crystal, space group, case, functional, remark, result, expt.
Te4Zr5, I4/m, -, PBEsol, -, volume per atom 24.3 Å3/atom, "volume 24.74 Å³/atom (293 K, diffraction)"
Cu4Pb2SSeTe4, Cm, -, r2SCAN, -, calculated density 6.511 g/cm³; ⟨d_NN⟩ 2.467 angstrom; a-axis length 7.312 angstrom; lattice constant b 12.94 angstrom; unit-cell edge length c 7.311 angstrom; angle β between the conventional lattice vectors a and c 108.0 deg, -
AuNb, P4/mmm, +1% equibiaxial strain in (001), r2SCAN, -, calculated E_gap 0.00 eV, -
InMnVF6, P312, -, HSE06, -, largest single-site spin moment (m_max) 4.643 μB, -
S4TaV, C2/m, -, HSEsol, -, largest single-site spin moment (m_max) 1.528 μB, -
TlTaF6, R-3, -, HSE06, doubtful: it relaxed to a cell whose proportions differ from the given one's by over 8%, calculated E_gap 6.44 eV, -
Nb3Pt4Si4V, Pm, -, r2SCAN, -, formation enthalpy -0.83 eV atom⁻¹, -
N4Ti3Y, P6_3/mmc, -, r2SCAN, -, formation enthalpy -1.85 eV atom⁻¹, -
HfNi2PdSi4, Pm, uniaxially strained by -2.4% along [001], PET-OMat-S (machine-learned potential), -, volume per atom 13.9 Å3/atom, -
Ni3Sn, Pm-3m, with the lattice vectors of Ni3Fe, SevenNet-l3i5 (machine-learned potential), -, polycrystalline longitudinal elastic wave velocity v_l 6.742 km s⁻¹; polycrystalline shear wave velocity 3.004 km s⁻¹; Debye temperature from elastic constants 452.8 K, -
Cd3HgS4, Amm2, -, r²SCANh, -, calculated E_gap 1.56 eV, -
Al6Cu2NiPt, P3m1, "+1% biaxial strain in (0001), no Poisson relaxation", AM05, -, "near-Fermi-level density of states (DOS, window half-width ≈ 0.2 eV) 0.197 states/eV per atom", -